Computed values

Calculations on MoRuAl4 (Cmmm) with PET-OMat-S (machine-learned potential) yield a mean atomic volume of 14.8 Å³/atom.
With r²SCAN, we obtain for neutral Zr on the Co site (6-fold site) in Co7Zr4Ge6 (Im-3m) (34-atom host supercell) an electronic density of states near the Fermi level (within about 0.4 eV) of 0.519 states/eV per atom.
Calculations on a neutral missing B atom (site 3 of 5) in B5SbAs4 (R3m) (30-atom host supercell) with GGA-PBEsol yield an average outward movement of the atoms coordinating the defect site of -0.048 Å and a maximum host-atom displacement Δr_max of 0.057 Å.
With r2SCAN+SOC, we obtain for a Sr substitutional on Ca in Ni3PtCa2 (R-3m) (1 out of 8) (remark: doubtful: it includes the strain energy of another functional's geometry) a substitutional energy of 0.65 eV.
With HSE, we obtain for a neutral O vacancy (site 3 of 5) in V2O5 (Cc) (28-atom cell) (remark: doubtful) a calculated largest gap near E_F of 1.760 eV. As measured, undoped V2O5 (Pmmn) has a band gap of 2.1 eV.
With DD-r2SCANH, we obtain for Na substituting for Ca (site 1 of 2) in CaMoO4 (C2/m) (1 in 4) a calculated largest gap near E_F of 4.062 eV, a calculated energy separation between the highest filled and lowest empty states of 2.673 eV, a M_tot per cell of 1 μ_B and a highest spin magnetic moment among all atomic sites of 0.393 μ_B. Experimentally, undoped CaMoO4 (I41/a) has a band gap of 3.87 eV (powder, optical band gap).
Calculations on a neutral missing O atom (next to 2 Ta) in NbTa3K4O12 (Im-3m) (40-atom supercell, referenced to the pure elements) with GGA-PBEsol yield an energy of formation of 5.90 eV.
With HSE, we obtain for GaAlIn2ScN5 (Cm) a Debye temperature from elastic constants of 502.8 K.
With GGA-PBEsol, we obtain for VNb5 (C2/m) a K_0 of 182 GPa.
Calculations on Pt2Fe (P6_3/mmc) with LDA yield a net magnetization of 1.29 μB/atom.
With vdW-DF, we obtain for the (001) face of VHfO4 (P2_1/c) (slab thickness = 4.9 Å) (remark: doubtful: it includes the strain energy of another functional's geometry) a surface formation energy of 1.13 J/m^2.
With MACE-MPA-0 (machine-learned potential), we obtain for an O substitutional on N (site 2 of 2) in Al8C3N4 (R-3m) (1 out of 12) a substitutional energy of -1.38 eV.